Compound, Symmetry, Case, Theory, Remark, Result, measured
Na₆CTe, P6̄m2, -, PBEsol, -, lattice parameter a 5.040 Å; c lattice constant 9.101 Å; calculated density 2.302 g/cm^3; average nearest-neighbor distance 2.693 Å, -
TiSiGe, F222, -, MACE-MPA-0 (machine-learned potential), -, ΔEf -0.5 eV per atom, -
HfTaO₄ (hafnium tantalum oxide), I4̄m2, at 12 GPa, PBE, -, mean density of states in a window of roughly ±0.2 eV centred on EF 0.518 states/eV per atom, -
wurtzite boron nitride, -, -, r2SCAN, without LO-TO splitting, highest Γ-point phonon frequency 1145 cm^-1, "BN (hexagonal, AA' stacking, P63/mmc): highest zone-centre phonon = 1366 cm⁻¹ (Raman spectroscopy)"
CaFe3Ru4O12, Im-3, -, PBE+U, -, largest local magnetic moment (spin contribution) 3.620 μ_B, -
Fe-Co-Ni compound Fe₈Co₇Ni, P4/mmm, -, PBE, -, lattice parameter a 2.847 Å; c lattice constant 22.64 Å; calculated density 8.307 g/cm^3; average nearest-neighbor distance 2.458 Å; shortest center-to-vertex distance in the Co coordination polyhedron 2.446 Å; distance from cobalt to the furthest atom in its first coordination sphere 2.465 Å, -
LiGaZr₂O₆ (lithium gallium zirconium oxide), P4/mmm, -, PBEsol, -, mean density of states in a window of roughly ±0.2 eV centred on EF 0.605 states/eV per atom, -
Si2GeO6, C222, -, rigid-ion Morse (force field), -, volume 15 Å^3/atom, -
CsRbAuInCl6, F-43m, on the lattice of CsRbAgInCl6, PBEsol, -, average nearest-neighbor distance 2.771 Å; average of the 6 shortest interatomic distances from the Au site 2.629 Å, -
palladium(II) selenide, P6₃/mmc, -, r2SCAN, -, volume 18 Å^3/atom, "PdSe (P42/mbc): volume = 19.50 Å³/atom (153 K, diffraction)"
wurtzite zinc telluride, -, -, LDA, -, G_Hill 21.77 GPa; Young's modulus (Voigt–Reuss–Hill average) 57.60 GPa; elastic tensor component C11 85.58 GPa; elastic tensor component C12 42.85 GPa; elastic tensor component C13 32.91 GPa, "ZnTe (F-43m): shear modulus = 23.5 GPa, Young's modulus = 61.1 GPa"
Ti₂N₂ClBr, Pmm2, -, PBE+D3(BJ), doubtful, total (electronic + ionic) dielectric constant 61, -
AgSbBr4, P2/m, at 1 GPa, LDA, -, lattice parameter a 6.221 Å; b lattice parameter 3.985 Å; c lattice constant 6.705 Å; calculated density 5.492 g/cm^3; average nearest-neighbor distance 2.734 Å; average of the 6 shortest interatomic distances from the Ag site 2.722 Å, -
chalcopyrite zinc germanium phosphide, -, -, r2SCAN, -, volume 20 Å^3/atom, volume = 20.05 Å³/atom (diffraction)
ordered Hf₀.₇₅Zr₀.₂₅O₂, Amm2, +1.12% shear deformation between [010] and [100], PBE, doubtful, hole conductivity effective mass (directional harmonic mean) 1.273 m_0, -
Ir-Fe-Ni compound IrFe₂Ni, P3m1, -, r2SCAN, doubtful: it includes the strain energy of another functional's geometry, ΔEf 0.1 eV per atom, -
cubic niobium carbide, -, -, r2SCAN, -, mean density of states in a window of roughly ±0.2 eV centred on EF 0.363 states/eV per atom; average vF 8.233 10⁵ m/s, -
Hf₄Ti₃N₇ (hafnium titanium nitride), C2/m, uniaxially strained by -1% along [010], r2SCAN, -, "mean density of states in a window of roughly ±0.4 eV centred on EF 0.361 states/eV per atom; strain energy Es 1.529 meV per atom; uniaxial stress (+ tensile, − compressive) -4.506 GPa", -
VPtSSe3, P3m1, +1.6% biaxial strain in the (0001) plane, PBE+D3(BJ), -, volume 20 Å^3/atom, -
BiSbTe₃, R3m, -, LDA, doubtful: the gap is so narrow that the bands may be crossed or inverted, computed E_gap 0.0 eV, -
ordered PbS₀.₇₅Se₀.₂₅, R3̄m, -4.5% isotropic strain within the (0001) plane, PBEsol, -, computed E_gap 0.0 eV, -
Hg₃S₂Te, C2, "C2 chemical order, 13% hetero-pairs", PBE+D3(BJ), -, volume 26 Å^3/atom, -
Ni-Au compound NiAu, C2/m, -, PBE, -, computed E_gap 0.0 eV, -
Sn₂SbBr, Amm2, at 1.5 GPa, rVV10, -, volume 30 Å^3/atom, -